First-principles data

r2SCAN+rVV10 run on NiPdO4 (P2/m) finished: volume = 9.4 Å³/atom
r²SCAN run on Sr7Ti6GeO21 (R-3) finished: volume = 11.8 Å³/atom
r²SCAN run on ScCoSb (Pnma) finished: volume = 18.0 Å³/atom
r²SCAN run on SrTaN2 (R-3m) finished: volume = 13.2 Å³/atom
r2SCAN+rVV10 run on PbHfSi2O8 (Pmma) finished: volume = 11.1 Å³/atom
r²SCAN run on NdRuSi3 (I4mm) finished: volume = 17.6 Å³/atom
r²SCAN run on Zr2InCBi (R3m) finished: volume = 20.8 Å³/atom
HSE06+D3 run on SnS2Br2 (P21/c) finished: volume = 25.4 Å³/atom
r²SCAN run on LaRh6AlGe3 (P-6m2) finished: volume = 15.7 Å³/atom
r²SCAN run on MgWN2 (P6_3/mmc) finished: volume = 9.7 Å³/atom
r²SCAN run on Li2BaCaH6 (Fm-3m) finished: volume = 11.2 Å³/atom
PBE run on ScSiTe (Cmcm) finished: volume = 25.9 Å³/atom
r2SCAN+rVV10 run on Sr3CdF8 (Pm-3m) finished: volume = 15.1 Å³/atom
r²SCAN run on pyrochlore Hg2Ta2O7 finished: volume = 13.1 Å³/atom
r²SCAN run on BaPd2Ga2 (C2/c) finished: volume = 22.5 Å³/atom
r²SCAN run on Rh7Ir2Au (P4/mmm) finished: volume = 14.2 Å³/atom
r2SCAN+U run on BeCrO4 (beryllium chromate) (I-4) finished: volume = 14.8 Å³/atom
r2SCAN+rVV10 run on Sc4C2PI (R-3m) finished: volume = 17.3 Å³/atom
r2SCAN+rVV10 run on HfSiO4 (I41/amd) finished: volume = 10.7 Å³/atom; vs measured: volume 10.73 Å³/atom (diffraction)
r²SCAN run on BaLaAl4 (P6/mmm) finished: volume = 28.7 Å³/atom
r²SCAN run on Ta3BeB5 (P-62m) finished: volume = 9.3 Å³/atom
r²SCAN run on Ca2GaPaO6 (P2_1/c) finished: volume = 12.8 Å³/atom
r2SCAN+rVV10 run on PdAs2O6 (palladium(II) metaarsenate) (P-31m) finished: volume = 10.5 Å³/atom
r²SCAN run on Sc2Cu2In (P4/mbm) finished: volume = 17.9 Å³/atom